DFT (LDA) predicts that Ni9GaAl2 (P4/mmm) has a V/N of 10.6 A^3/atom. DFT-PBEsol gives RuCo2Si6 (P-3m1) (-3% uniaxial strain along [0001]) a theoretical Eg of 0.00 eV. HSE06@PBE gives ZnSnO2 (P4mm) (at 3 GPa) a theoretical Eg of 1.73 eV. HSE06@PBE gives a sheet of ZrSnS4 a theoretical Eg of 1.13 eV. As measured, unstrained ThGeO4 (I41/amd) has a refractive index of 1.954 (at 589 nm, along c, polarizing microscope). DFT-PBEsol predicts that zircon ThGeO4 (uniaxial strain ∥ [100]: -3%, transverse dimensions constant) has a lowest q = 0 optical phonon frequency ν_opt (minus sign if imaginary) of 55.69 cm^-1, a one-third of the trace of the high-frequency dielectric tensor of 4.046 and a directionally averaged long-wavelength refractive index of 2.011. DFT-PBEsol predicts that PbHf3C2Ge2 (Cmm2) (remark: doubtful: it includes the strain energy of another functional's geometry) has an enthalpy of formation of 0.24 eV atom⁻¹. DFT-PBE predicts that InGa3N4 (Pm) (-2% uniaxial strain along [010]) (remark: without LO-TO splitting) has an ω_max(Γ) of 670 cm^-1. When MgCu2 (Fd-3m) is measured, the volume is 14.42 Å³/atom (diffraction). DFT-PBE predicts that MgCu2 (P6/mmm) has a V/N of 14.5 A^3/atom. PET-MAD-S 1.6 (machine-learned potential) gives γ-Ge3N4 (Fd-3m) (at 6 GPa) a V/N of 9.6 A^3/atom. RPBE gives GeGa2Te4 (I-4m2) (remark: doubtful: it includes the strain energy of another functional's geometry) an enthalpy of formation of -0.02 eV atom⁻¹. When unstrained GaAs (zincblende, F-43m) is measured, the band gap is 1.43 eV. HSE06@PBE predicts that zinc-blende GaAs (under biaxial strain of -2% in the (110) plane) has a theoretical direct band gap of 1.370 eV. DFT-PBEsol predicts that Ir2TlSi2 (P-3m1) has an enthalpy of formation of -0.03 eV atom⁻¹. PBE+D3(BJ) gives W2Se3Te (Imm2) (-1.2% biaxial strain in the (010) plane) a lattice parameter a of 3.293 Å, a cell length b of 26.45 Å, a length of lattice vector c of 5.691 Å, a density ρ of 9.810 g/cm³, an avg. NN distance rNN of 2.561 Å and a minimum first-shell distance around Se of 2.528 Å. MACE-MPA-0 (machine-learned potential) gives Na3FeO4 (Pmn2_1) (under biaxial strain of +0.8% in the (001) plane) a V/N of 13.4 A^3/atom. DFT-PBE predicts that MoCoNiCu (I-4m2) has a lattice parameter a of 3.589 Å, a length of lattice vector c of 7.515 Å, a density ρ of 9.505 g/cm³, an avg. NN distance rNN of 2.538 Å, a minimum first-shell distance around Cu of 2.538 Å and a largest Cu–ligand distance in the first coordination shell of 2.598 Å. WC gives Ru3AuAlB7 (Pm) (under biaxial strain of -1% in the (001) plane) an average DOS within approximately ±0.4 eV of the Fermi level of 0.262 states/eV per atom.